DFT results

[HSE06 hybrid DFT] CuSbSe (Pnma), neutral Sb-on-Se antisite, 24-atom cell, from the pure elements (remark: doubtful: it includes the strain energy of another functional's geometry): defect formation enthalpy ΔHf = 1.4 eV
[HISS] scandium niobate (ScNbO4) (C2/c), (010) surface, 15.7 Å slab (remark: doubtful: the cells may differ in a second way, such as a distortion that only some of them made, so their differences needn't come from the stated change): calculated smallest direct gap = 5.782 eV [observed: ScNbO4 (P2/c): optical gap 4.8 eV (from a fit with excitons, not a Tauc plot, at room temperature, by diffuse reflectance, on a powder)]
[HSE06 hybrid DFT] SeSi3Te4Y8 (R-3m), neutral C at an interstitial site, 32 atoms per supercell, pure elements as reference (remark: doubtful: it includes the strain energy of another functional's geometry): defect formation enthalpy ΔHf = 2.1 eV
[HSE06 hybrid DFT] MoNb2W8 (C2/m), (100) surface, 15.6 Å slab: calculated E_gap = 0.0 eV
[HSE12s] beta-dichromium nitride, (10-10) surface, 12.3 Å slab (remark: doubtful: the cells may be in different spin or electronic states, so their differences needn't come from the stated change): DOS within ~0.2 eV of EF = 0.348 states/eV per atom
[r2SCAN meta-GGA] InAl2Ga2BP6 (Cm): conduction-band effective mass = 0.23 m₀
[mBEEF] KSrRhH6 (F-43m), (110) surface, 5.4 Å film (remark: doubtful: it includes the strain energy of another functional's geometry): surface energy per unit area = 0.4 J/m2
[r2SCAN+rVV10] CN6NbW6 (P3m1), As substitutional on N (site 4 of 6), As doping level: 16.7%: DOS within ~0.4 eV of EF = 0.391 states/eV per atom
[DFT (PBEsol)] RbSbSr (P4/nmm), (100) surface, 5.6 Å slab: ionization energy = 2.4 eV
[OFR2] Al4S5Te (Imm2): conduction-band effective mass = 0.45 m₀
[HSE06 hybrid DFT] Hf4RhPd (Cmmm): calculated E_gap = 0.0 eV
[r2SCAN+rVV10] 2H-chromium disulfide (P63/mmc), neutral S vacancy, 24 atoms per supercell (remark: doubtful: the moment doesn't fit the electron count, so bands are partly filled on this k-mesh): calculated HOMO-LUMO gap = 0.000 eV
[GAM] Ag6MgY (C2/m), Lu substitutional on Y, substituted fraction x = 1/4: DOS within ~0.4 eV of EF = 0.383 states/eV per atom
[r2SCAN+SOC] Au5SbSi (P4/mmm), In substitutional on Au (12-fold site), substituted fraction x = 1/20: DOS within ~0.4 eV of EF = 0.270 states/eV per atom
[r2SCAN meta-GGA] CoLaN3 (P-1), (100) surface, 8.1 Å slab: ionization energy = 2.9 eV
[rev-vdW-DF2] Nb2Se5Te (Pm): E_f = -0.6 eV/atom